Within r²SCAN, orthorhombic V$_{2}$P (Pnma) is found to have a calculated bandgap energy of 0.00 eV. Within DD-r2SCANH with spin-orbit coupling, Cs2Ti(TeO3)3 (P63/m) is found to have a calculated bandgap energy of 5.36 eV. orthorhombic KPdTaSe$_{3}$ (Cmcm) was studied in HSE, where its calculated bandgap energy equals 0.00 eV. Within HSE, tetragonal TlCuTe (P4/nmm) is found to have a calculated bandgap energy of 0.45 eV. Within r2SCAN+D4, claudetite II (As$_{2}$O$_{3}$) is found to have a calculated bandgap energy of 4.01 eV. Experimentally, As2O3 (P21/c) has a band gap of 4.0 eV (monoclinic). triclinic CsC$_{2}$N$_{3}$ (P1) was studied in HSE, where its calculated bandgap energy equals 3.39 eV. trigonal KLiSO$_{4}$ was studied in HSE, where its calculated bandgap energy equals 7.27 eV. Within HSE, tetragonal Li$_{2}$MgI$_{4}$ (I$\bar{4}$2m) is found to have a calculated bandgap energy of 4.97 eV. Within rev-vdW-DF2, monoclinic Tl$_{2}$CN$_{2}$ (C2/m) is found to have a calculated bandgap energy of 1.44 eV. Within r2SCANh, trigonal Li$_{2}$ZrN$_{2}$ (P$\bar{3}$m1) is found to have a calculated bandgap energy of 2.79 eV. double perovskite Ba$_{2}$InTaO$_{6}$ was studied in HSE, where its calculated bandgap energy equals 5.91 eV. hexagonal NaCaAs (P$\bar{6}$2m) (start: HSE06) was studied in GW (G0W0 from HSE06), where its calculated bandgap energy equals 2.09 eV. Within HSE, rhombohedral Tl$_{3}$GeTe$_{3}$ (R$\bar{3}$) is found to have a calculated bandgap energy of 1.01 eV. Within r²SCAN, monoclinic LuMnFeO$_{4}$ (P2/m) is found to have a calculated bandgap energy of 0.49 eV. trigonal K$_{3}$NaAlH$_{6}$ (P$\bar{3}$m1) was studied in HSE, where its calculated bandgap energy equals 0.44 eV. Within HSE, hexagonal Ge2Sb2Te5 (P-3m1) is found to have a calculated bandgap energy of 0.61 eV. In experiments on it, the optical gap is 0.5 eV (hexagonal). Within GW (G0W0 from r2SCAN), tetragonal LaAuO (P4/nmm) (start: r²SCAN) is found to have a calculated bandgap energy of 0.59 eV. Within HSE, triclinic Rb$_{2}$Ag(CN)$_{2}$ (P$\bar{1}$) is found to have a calculated bandgap energy of 2.75 eV. orthorhombic AgBiOS (Pcca) was studied in HSE, where its calculated bandgap energy equals 2.01 eV. Experiment gives AgBiOS (tetragonal ZrSiCuAs type, P4/nmm) a band gap of 1.5 eV (powder, diffuse reflectance UV-Vis). Within HSE06+D3, 2H-CdI$_{2}$ (P$\bar{3}$m1) is found to have a calculated bandgap energy of 3.26 eV. When CdI2 (P-3m1) is measured, the band gap is 3.48 eV (an indirect gap, at 77 K, by optical absorption, on a single crystal). Within HSE, trigonal Bi$_{2}$UO$_{6}$ (P$\bar{3}$m1) is found to have a calculated bandgap energy of 2.94 eV. trigonal Ac$_{7}$CoN$_{2}$ (P$\bar{3}$m1) was studied in r²SCAN, where its calculated bandgap energy equals 0.00 eV. hexagonal CsBaPt$_{2}$As$_{2}$ (P$\bar{6}$m2) was studied in r²SCAN, where its calculated bandgap energy equals 0.00 eV. monoclinic Se (C2/m) was studied in HSE, where its calculated bandgap energy equals 0.90 eV. Measurements on Se (hexagonal selenium, P3121) find a band gap of 1.8 eV (quoted experimental value). post-perovskite MgGeO3 (Cmcm) was studied in HSE, where its calculated bandgap energy equals 4.73 eV. In experiments on MgGeO3 (Pbca), the optical gap is 5.68 eV (polycrystal, 295 K, diffuse reflectance). Within r²SCAN, monoclinic BaAlH$_{3}$ (P2$_{1}$/m) is found to have a calculated bandgap energy of 1.29 eV. monoclinic MnOCl (P2$_{1}$/m) was studied in r2SCAN+U, where its calculated bandgap energy equals 0.99 eV. Within r2SCAN+rVV10, monoclinic Cs$_{2}$TlBiCl$_{6}$ (P2$_{1}$/c) is found to have a calculated bandgap energy of 3.35 eV. Within r2SCAN0, tetragonal K$_{3}$AlF$_{6}$ (I4/m) is found to have a calculated bandgap energy of 10.20 eV. Within r²SCAN, monoclinic TlSr$_{2}$VO$_{6}$ (P2$_{1}$/c) is found to have a calculated bandgap energy of 1.70 eV. tetragonal Mg$_{2}$Ir$_{5}$B$_{2}$As (P4/mbm) was studied in r²SCAN, where its calculated bandgap energy equals 0.00 eV. orthorhombic Zr$_{2}$NbMo (Cmmm) (non-spin-polarized) was studied in r²SCAN, where its calculated bandgap energy equals 0.00 eV.